sodium nickel oxide NaNi2O4 (P2/m) / r²SCAN+U / cell volume per atom 10.9 Å³/atom
HfTiN2 (I41/amd) / DFT-r2SCAN / cell volume per atom 10.7 Å³/atom
calcium yttrium scandium nitride Ca4YScN4 (P2/m) / DFT-r2SCAN / cell volume per atom 18.9 Å³/atom
magnesium silver aluminum germanide Mg13Ag12Al4Ge16 (I-43m) / DFT-PBEsol / cell volume per atom 20.5 Å³/atom
aluminum titanium molybdenum nitride AlTi3Mo2N3 (P4/mmm) / DFT-r2SCAN / cell volume per atom 11.6 Å³/atom
Ti2Ta2C3Cl2 (P-3m1) / DFT (LDA) / cell volume per atom 12.9 Å³/atom
CaPr2YZn2 (P21/m) / DFT-r2SCAN / cell volume per atom 28.3 Å³/atom
WSb2O6 (Pc) / DFT-r2SCAN / cell volume per atom 14.3 Å³/atom [measured: WSb2O6 (P-1): volume = 14.04 Å³/atom (295 K, diffraction)]
SrB2O4 (C2) / DFT-r2SCAN / cell volume per atom 12.3 Å³/atom [measured: SrB2O4 (Pbcn): volume = 12.26 Å³/atom (293 K, diffraction)]
bismuth zinc aluminum selenide BiZnAlSe4 (P4/nnc) / r²SCAN+rVV10 / cell volume per atom 24.8 Å³/atom
Cu2HfTe3 (C2/m) / DFT-HSE06 / cell volume per atom 26.0 Å³/atom [measured: volume = 24.42 Å³/atom (diffraction)]
C1b MgAgAs / DFT-PBEsol / cell volume per atom 20.2 Å³/atom [measured: volume = 20.25 Å³/atom (diffraction)]
intermetallic RbAu2In3 (P-3m1) / DFT-r2SCAN / cell volume per atom 30.1 Å³/atom
In4GaN5 (P42/mnm) / r²SCAN+rVV10 / cell volume per atom 15.2 Å³/atom
sodium holmium selenide NaHoSe2 (R-3m) / r²SCAN+rVV10 / cell volume per atom 24.8 Å³/atom
La2O2(O2) (Immm) / DFT-r2SCAN / cell volume per atom 16.5 Å³/atom
Ti2VMoC4 (P63/mmc) / DFT-r2SCAN / cell volume per atom 9.8 Å³/atom
lithium ruthenium osmium boride LiRu2Os3B9 (P-62m) / DFT-r2SCAN / cell volume per atom 9.6 Å³/atom
lanthanum niobium oxide LaNb2O6 (Pmma) / DFT-r2SCAN / cell volume per atom 13.9 Å³/atom
AlSe2O5F (P2/c) / r²SCAN+D4 / cell volume per atom 13.8 Å³/atom
Ca2Hf2OF12 (Cm) / r²SCAN+rVV10 / cell volume per atom 17.9 Å³/atom
MgFeGe (P4/nmm) / DFT-r2SCAN / cell volume per atom 16.0 Å³/atom
MgAlSbTe (Pna21) / DFT-HSE06 / cell volume per atom 31.7 Å³/atom
barium bismuth oxide BaBi2O4 (P-1) / r²SCAN+rVV10 / cell volume per atom 18.6 Å³/atom